DFT results

| formula | symmetry | case | observed | theory | remark | result |
|---|---|---|---|---|---|---|
| Ni₅Zn₄Si | P4/mmm, no. 123 | - | - | PET-OMat-S (machine-learned potential) | - | min. optical phonon freq. at Γ (imag. as negative) 67.85 cm-1 |
| B₂NAs | P-4m2, no. 115 | - | - | PBE | - | min. optical phonon freq. at Γ (imag. as negative) 310.3 cm-1 |
| AgCu₂Ge | F-43m, no. 216 | pressure: 6 GPa | - | r2SCAN | - | a-axis length 6.021 angstrom; density ρ 9.361 g/cm³; average nearest-neighbour interatomic distance 2.607 angstrom |
| NbWMo | P3m1, no. 156 | - | - | WC | - | calculated bandgap 0.00 eV |
| loellingite iron diarsenide | - | - | density 7.4 g/cm³ (loellingite), a = 5.291, b = 5.987, c = 2.88 Å (powder XRD, on the paper's own axes) | PBEsol | - | density ρ 7.743 g/cm³; average nearest-neighbour interatomic distance 2.328 angstrom; a-axis length 5.251 angstrom; lattice parameter b 5.912 angstrom; unit cell dimension c 2.841 angstrom; mean Fe-site bond distance (CN = 6) 2.345 angstrom |
| HfTi3N4 | P4/mmm | +1% biaxial strain in the (001) plane | - | PBE | - | average volume per atom 10.4 Å3/atom |
| Pb2ZrRuO6 | I4/m | - | - | PBEsol | - | net magnetization 0.20 μ_B/atom |
| WSSe | P-3m1, no. 164 | -1.5% biaxial strain parallel to (0001) | - | PET-OMat-S+D3(BJ) (machine-learned potential) | - | average volume per atom 18.4 Å3/atom |
| NbZrC₂ | P4/nmm, no. 129 | - | - | SevenNet-l3i5 (machine-learned potential) | - | incompressibility 247 GPa |
| LaRuSi | P4/nmm, no. 129 | - | - | r2SCAN | - | min. optical phonon freq. at Γ (imag. as negative) 98.16 cm-1 |
| Ta₂Nb₂WC₅ | R-3m, no. 166 | +2% biaxial strain parallel to (0001) | - | PET-MAD-S 1.6 (machine-learned potential) | - | strain energy 10.02 meV/atom; direction-averaged in-plane stress σ_ip (positive for tension) 7.295 GPa |
| IrCo₂Ga₃ | P4/mmm, no. 123 | pressure: 9 GPa | - | vdW-DF-C09 | - | density of electronic states g(E) within roughly 0.2 eV on either side of the Fermi level 0.457 states/eV per atom; spin polarisation in the vicinity of the Fermi level 13.38 %; maximum spin magnetic moment on a single atom 0.227 Bohr magnetons |
| ZrAlB₄ | Pmmm, no. 47 | +2% biaxial strain parallel to (001) | - | LDA | - | calculated bandgap 0.00 eV |
| In3PSb2 | I4/mmm | - | - | PBE | - | a-axis length 4.214 angstrom; unit cell dimension c 17.97 angstrom; density ρ 6.442 g/cm³; average nearest-neighbour interatomic distance 2.846 angstrom; shortest P–neighbor distance in the first coordination shell 2.698 angstrom; largest P–ligand distance in the first coordination shell 2.980 angstrom |
| Zn₅SSe₄ | R3m, no. 160 | +0.5% biaxial strain parallel to (0001) | - | PBEsol | - | a-axis length 3.962 angstrom; unit cell dimension c 48.14 angstrom; density ρ 5.139 g/cm³; average nearest-neighbour interatomic distance 2.405 angstrom; shortest S–neighbor distance in the first coordination shell 2.321 angstrom; largest S–ligand distance in the first coordination shell 2.384 angstrom |
| SnBiSbTe4 | - | sheet, +2% uniaxial strain in its plane, at right angles to a shortest lattice vector | - | LAK | doubtful | ionization potential (IP) 5.04 eV |
| Ti2NbVO8 | Cmm2 | - | - | MACE-MPA-0 (machine-learned potential) | - | min. optical phonon freq. at Γ (imag. as negative) 42.83 cm-1 |
| YSc₄In₂N₇ | R3m, no. 160 | -2% biaxial strain parallel to (11-20) | - | PBEsol | doubtful | CBM effective mass 0.46 m_e |
| ScGaO3 | C2/m | +2.4% biaxial strain in the (010) plane, other dimensions held | - | PET-OMat-S (machine-learned potential) | - | strain energy 13.72 meV/atom; direction-averaged in-plane stress σ_ip (positive for tension) 7.208 GPa |
| ZrW₂TiSi₄ | Pm, no. 6 | +0.75% biaxial strain parallel to (001) | - | PBE | - | average volume per atom 15.3 Å3/atom |
| WSeTe | P6₃mc, no. 186 | (0001) biaxial strain, ε_∥ = +1.5%, ε_⊥ = 0 | - | r2SCAN+D3(BJ) | - | strain energy 6.251 meV/atom; direction-averaged in-plane stress σ_ip (positive for tension) 2.843 GPa |
| HfZr₂TiO₈ | Amm2, no. 38 | - | - | LAK | - | calculated bandgap 3.27 eV |
| HfZr2N3 | P-6m2 | - | - | PET-OMAD-S (machine-learned potential) | - | formation energy per atom -1.93 eV/atom |
| GaAl₇P₈ | Pm, no. 6 | -2% [010] uniaxial strain | - | PET-MAD-S 1.6 (machine-learned potential) | - | average volume per atom 20.3 Å3/atom |
| Cs₂VO₃ | Cmcm, no. 63 | - | - | PBE+U | - | a-axis length 11.14 angstrom; lattice parameter b 7.784 angstrom; unit cell dimension c 5.612 angstrom |
| Ti₂VMn₂Zn₃ | Amm2, no. 38 | +2% biaxial strain parallel to (001) | - | revPBE | doubtful | density of electronic states g(E) within roughly 0.2 eV on either side of the Fermi level 0.716 states/eV per atom; spin polarisation in the vicinity of the Fermi level 17.88 %; maximum spin magnetic moment on a single atom 2.476 Bohr magnetons |
| cubic perovskite KMgF3 | Pm-3m | +1% biaxial strain in the (110) plane, other dimensions held | - | RPBE | - | direction-averaged in-plane stress σ_ip (positive for tension) 1.342 GPa |
| Al₇Ga₂P₃As₆ | Cm, no. 8 | -4.5% [100] uniaxial strain | - | PBEsol | - | calculated bandgap 0.75 eV |
| GdIn₃Ga₆Al | R-3c, no. 167 | - | - | PBE+U | - | average volume per atom 22.9 Å3/atom |
| CsCl-type TiZn | - | - | - | PBEsol | without LO-TO splitting | highest-frequency Γ mode without LO–TO splitting 234 cm-1 |
| LaY4P5 | R-3m | - | - | PBE | - | formation energy per atom -1.64 eV/atom |
| VAl₃N | Pm-3m, no. 221 | - | - | revPBE | - | density of electronic states g(E) within roughly 0.2 eV on either side of the Fermi level 0.771 states/eV per atom; spin polarisation in the vicinity of the Fermi level -91.94 %; maximum spin magnetic moment on a single atom 0.886 Bohr magnetons |